{"formula": "ZrPdAuSn", "sg": "F-43m", "xc": "WC", "DOS near EF (about ±0.2 eV) [states/eV per atom]": 0.413, "Fermi velocity averaged over the Fermi surface [10⁵ m/s]": 6.095}
{"formula": "tetragonal AlMoNbTa", "sg": "P4mm", "xc": "r2SCAN", "DOS near EF (about ±0.2 eV) [states/eV per atom]": 0.565, "Fermi velocity averaged over the Fermi surface [10⁵ m/s]": 3.549, "orientationally averaged unscreened plasma frequency [eV]": 3.857, "basal-plane Drude plasma energy ħω_p [eV]": 4.226, "bare c-axis plasma frequency ωp,c [eV]": 2.986, "orientation-averaged ρλ product [10⁻¹⁶ Ω m²]": 14.84}
{"formula": "monoclinic SnPbZnMgSe4", "sg": "P2/m", "case": "in the MgZnPbSnS4 lattice", "xc": "r2SCAN", "DOS near EF (about ±0.2 eV) [states/eV per atom]": 0.052}
{"formula": "cubic Ir4YLa", "sg": "F-43m", "xc": "vdW-DF-cx", "remark": "doubtful: the average over energy may be far from the value at the Fermi level itself, and can even change the other way", "DOS near EF (about ±0.2 eV) [states/eV per atom]": 0.610}
{"formula": "AlGa3N2As2", "sg": "P3m1", "xc": "LAK", "DOS near EF (about ±0.2 eV) [states/eV per atom]": 0.060}
{"formula": "orthorhombic ordered Ta0.5Nb0.5Mo4", "sg": "Cmmm", "case": "biaxially strained by -1% in the (001) plane", "xc": "HSE06", "DOS near EF (about ±0.2 eV) [states/eV per atom]": 0.353, "strain energy [meV per atom]": 4.473, "⟨σ∥⟩ (tension positive) [GPa]": -4.519}
{"formula": "YNiAl2", "sg": "Cmcm", "xc": "r2SCAN", "remark": "doubtful: the average over energy may be far from the value at the Fermi level itself, and can even change the other way", "DOS near EF (about ±0.2 eV) [states/eV per atom]": 0.402}
{"formula": "Be5Sc", "sg": "P6/mmm", "xc": "HISS", "DOS near EF (about ±0.2 eV) [states/eV per atom]": 0.183}
{"formula": "cubic CuRuHfSc", "sg": "F-43m", "xc": "AM05", "DOS near EF (about ±0.2 eV) [states/eV per atom]": 0.603, "Fermi velocity averaged over the Fermi surface [10⁵ m/s]": 4.462}
{"formula": "FeSi", "sg": "Pm-3m", "case": "+2% biaxial strain in the (110) plane, other dimensions held", "xc": "r2SCAN", "remark": "doubtful: the average over energy may be far from the value at the Fermi level itself, and can even change the other way", "DOS near EF (about ±0.2 eV) [states/eV per atom]": 0.279}
{"formula": "HfMo2NbN4", "sg": "Pmm2", "xc": "PBEsol", "remark": "doubtful: the average over energy may be far from the value at the Fermi level itself, and can even change the other way", "DOS near EF (about ±0.2 eV) [states/eV per atom]": 0.310}
{"formula": "D03 Mn3Ga", "sg": "Fm-3m", "xc": "r2SCAN-L", "remark": "not the ground state", "DOS near EF (about ±0.2 eV) [states/eV per atom]": 0.704, "Fermi velocity averaged over the Fermi surface [10⁵ m/s]": 2.320, "spin polarization around the Fermi energy [%]": 54.12, "maximum site-projected spin moment [Bohr magnetons]": 2.954, "measured": "Mn3Ga (I4/mmm): ordered moment 3 μB (powder, for Mn, neutron diffraction)"}